DFT results

| crystal | symmetry | case | measured | theory | remark | result |
|---|---|---|---|---|---|---|
| Ba₃Mg₂Hf₃Sb₁₀ | Amm2 | - | - | r2SCAN+rVV10 | doubtful: it includes the strain energy of another functional's geometry | formation energy -0.5 eV/atom |
| PdAu₂In₃ | R3m | at 4 GPa | - | r²SCAN | - | lattice constant a 4.484 Å; lattice constant c 21.97 Å; density 11.00 g/cm³; mean distance to the nearest neighbour 2.698 Å; shortest distance from In to its first shell of neighbours 2.664 Å; longest distance from In to its first shell of neighbours 3.326 Å |
| MoSeTe | P3̄m1 | -3.6% equibiaxial strain in (0001), other strain components zero | - | PET-OMAD-S+D3(BJ) (machine-learned potential) | - | energy relative to the unstrained cell 37.74 meV/atom; mean in-plane stress, positive in tension -8.844 GPa |
| hexagonal diamond Si | P63/mmc | +2.4% uniaxial strain along [1-100], other dimensions held | unstrained Si (4-layer polytype, P63/mmc): band gap 1.2 eV (optical transmission) | HSE06@PBE | - | calculated band gap 0.8 eV |
| dicobalt silicide | P6₃/mmc | at 16 GPa | Co2Si (Pnma) at ambient pressure: band gap 0 eV (metallic, no gap) | WC | - | calculated band gap 0.0 eV |
| Co₃PdSi₈ | C2/m | - | - | PBEsol | - | mean distance from the Pd site to its 8 nearest neighbours 2.457 Å |
| hexagonal La2O2S | P-3m1 | +6.75% shear strain between [11-20] and [1-100] | - | LAK | - | calculated band gap 3.5 eV |
| HfTi2C2N | P-3m1 | - | - | PET-OMAD-S (machine-learned potential) | - | lowest optical phonon at the zone centre (negative if imaginary) 160.2 cm⁻¹ |
| MgCo₃O₄ | P2/m | - | - | rigid-ion Morse (force field) | doubtful | shear modulus (Hill average) 96.03 GPa; Young's modulus (Hill average) 240.4 GPa; Poisson's ratio (Hill average) 0.252; longitudinal speed of sound in a polycrystal 7.086 km/s; transverse speed of sound in a polycrystal 4.081 km/s; elastic Debye temperature 636.1 K |
| TaRhCo₂ | P4/mmm | - | - | r2SCAN+rVV10 | - | formation energy -0.2 eV/atom |
| Al₂CS | P3m1 | - | - | LDA | - | formation energy -0.5 eV/atom |
| GeZr2NbO8 | P-4m2 | - | - | PBE | doubtful | density of states within about 0.4 eV of the Fermi level 0.217 states/eV per atom |
| Fe2MnPt3Ni2 | Pmmm | - | - | PBEsol | not the ground state | volume 13 Å³/atom |
| Ba₃V₂O₇ | I4/mmm | - | - | SevenNet-0 (machine-learned potential) | - | volume 15 Å³/atom |
| MoAg | Pm3̄m | - | - | PBE | doubtful: it includes the strain energy of another functional's geometry | energy relative to the P21/m structure 560.8 meV/atom |
| Ti3Sn3S2O2 | C2 | - | - | PBE | - | formation energy -1.0 eV/atom |
| Pb2SnHf3O9 | P-3m1 | - | - | PBE+U | - | mean electron effective mass 0.28 m_e |
| RuVO₄ | Cmmm | - | - | vdW-DF-cx | - | density of states within about 0.2 eV of the Fermi level 0.576 states/eV per atom |
| SnSi₂C₃ | I4̄m2 | -1.2% (001) biaxial strain | - | MACE-MPA-0+D3(BJ) (machine-learned potential) | - | energy relative to the unstrained cell 2.925 meV/atom; mean in-plane stress, positive in tension -3.312 GPa |
| tetragonal lanthanum oxide fluoride | - | - | - | PBE | - | shear modulus (Hill average) 46.84 GPa; Young's modulus (Hill average) 122.3 GPa; energy relative to the R-3m structure -5.01 meV/atom; Poisson's ratio (Hill average) 0.306; longitudinal speed of sound in a polycrystal 5.330 km/s |
| Na₂LiBiO₄ | P6̄m2 | - | - | PBE | - | density 4.727 g/cm³; mean distance to the nearest neighbour 2.175 Å; lattice constant a 3.823 Å; lattice constant c 9.043 Å; mean distance from the Bi site to its 5 nearest neighbours 2.135 Å |
| Gd₃AlC | Pm3̄m | +0.5% (001) biaxial strain | - | r²SCAN | - | net magnetic moment 4.3 μB/atom |
| Ga₆As₅Sb | Cm | - | - | PET-OMat-S (machine-learned potential) | - | elastic Debye temperature 296.9 K |
| G-phase Ti₆Ni₁₆Ge₇ | - | +3.6% equibiaxial strain in (110), other strain components zero | - | PBEsol | - | mean distance to the nearest neighbour 2.421 Å; shortest distance from Ti to its first shell of neighbours 2.668 Å; longest distance from Ti to its first shell of neighbours 3.456 Å |